DFT results

mBEEF gives rhombohedral lanthanum orthoferrite in R-3c (at 2.5 GPa) a D(E) averaged from about 0.2 eV below to about 0.2 eV above E_F of 0.195 states/eV per atom, a spin polarisation in the vicinity of the Fermi level of -18.07 % and a maximum atom-resolved spin moment of 4.130 Bohr magnetons. Experiment gives LaFeO3 (orthorhombic perovskite, Pnma) at ambient pressure an ordered moment of 4.6 μB (for Fe).
rMS-RPBEl predicts that Sr2Hg2PAs in P-6m2 has a D(E) averaged from about 0.2 eV below to about 0.2 eV above E_F of 0.445 states/eV per atom.
MS-PBEl predicts that Nb2AgC (niobium silver carbide) in P6_3/mmc has an E_f of -0.28 eV per atom.
SevenNet-l3i5 (machine-learned potential) predicts that KIrSe2 (potassium iridium selenide) in R3m has a frequency of the lowest Γ-point optical mode (negative values denote imaginary frequencies) of 84.27 cm-1.
PET-MAD-S 1.6 (machine-learned potential) gives KLaIn2I5Cl in P1 a frequency of the lowest Γ-point optical mode (negative values denote imaginary frequencies) of 21.32 cm-1.
PBEsol+SOC gives Al3InAs2Sb2 in Cm (remark: doubtful: it includes the strain energy of another functional's geometry) an E_f of -0.19 eV per atom.
DFT-r2SCAN predicts that NbTa2Si2C5 in P3m1 has an E_f of -0.08 eV per atom.
SevenNet-l3i5 (machine-learned potential) gives Ag2AlYSr2Se6 in Cm a polycrystalline shear modulus in the Voigt-Reuss-Hill approximation of 20.62 GPa, a Young's modulus (Voigt–Reuss–Hill average) of 54.48 GPa, a Hill-averaged Poisson ratio of 0.321, a polycrystalline longitudinal elastic wave velocity v_l of 3.804 km s⁻¹, an aggregate shear-wave velocity V_S of 1.953 km s⁻¹ and a Debye temperature derived from elastic moduli of 222.4 K.